| formula | symmetry | system | theory | remark | cell volume per atom [Å³/atom] | observed |
|---|---|---|---|---|---|---|
| strontium metavanadate (SrV2O6) | C2/m | - | DFT-PBEsol | - | 16.4 | SrV2O6 (Pnma): volume = 12.49 Å³/atom (diffraction) |
| CoGe2 | Fm-3m | - | DFT-r2SCAN | - | 14.6 | - |
| LaMg3 | P63/mmc | - | DFT-PBEsol | - | 26.6 | LaMg3 (Fm-3m): volume = 26.16 Å³/atom (diffraction) |
| CaPtFeSi2 | I-4m2 | - | DFT-HSE06 | - | 16.0 | - |
| SrVZnF6 | P312 | - | DFT-r2SCAN | - | 14.5 | - |
| Ti2Ru6B | Fm-3m | - | rVV10 | - | 13.9 | - |
| MgInNO | Pmc21 | - | MACE-MPA-0 (machine-learned potential) | - | 14.5 | - |
| SnSb2Te4 | R-3m | +2.4% biaxial strain in the (0001) plane | DFT (LDA) | - | 31.5 | unstrained SnSb2Te4 (R-3m): volume = 31.94 Å³/atom (diffraction) |
| L12 PtNi3 | Pm-3m | -2% biaxial strain in the (110) plane | DFT-r2SCAN | - | 11.6 | - |
| BaHgSe2 | Amm2 | under uniaxial strain of +1% in the [100] direction | DFT-r2SCAN | - | 32.0 | unstrained BaHgSe2 (Pmc21): volume = 30.76 Å³/atom (153 K, diffraction) |
| Ta2Se | P4/nmm | - | r²SCAN+D3(BJ) | - | 18.7 | volume = 18.67 Å³/atom (diffraction) |
| SrCa2Zn | P4/mmm | - | DFT (LDA) | - | 32.2 | - |
| CaTiTeO6 | P312 | - | DFT-PBEsol | - | 12.8 | - |
| H4FeO2Br2 | C2/m | - | DFT-PBEsol | - | 13.5 | - |
| ordered CdS0.5Se0.5 | I-42d | - | r²SCAN+D4 | - | 26.7 | - |
| Sc2ZrPdPt2 | C2/c | +1% (001) biaxial strain | DFT-r2SCAN | - | 19.0 | - |
| Ba2Bi2O2Te3 | C2/m | - | MACE-MPA-0 (machine-learned potential) | - | 31.5 | - |
| YZn2AlSi | Imm2 | - | PET-OMat-S (machine-learned potential) | - | 17.9 | - |
| LiSbTe2 | P4mm | - | DFT-r2SCAN | - | 29.7 | - |
| wolframite-type nickel tungstate | - | +1% (001) biaxial strain | DFT-HSE06 | not the ground state | 10.8 | unstrained NiWO4 (P2/c): volume = 10.65 Å³/atom (diffraction) |
| AcCuF6 | C2/m | at 5 GPa | DFT-r2SCAN | - | 12.2 | - |
| In2Ga2P3Sb | Cmm2 | - | MS1 | - | 25.3 | - |
| CsRb3AuICl2 | Pm | - | MACE-MPA-0+D3(BJ) (machine-learned potential) | - | 41.1 | - |
| Ga7N2P2As3 | R3m | - | SCAN+rVV10 | - | 18.5 | - |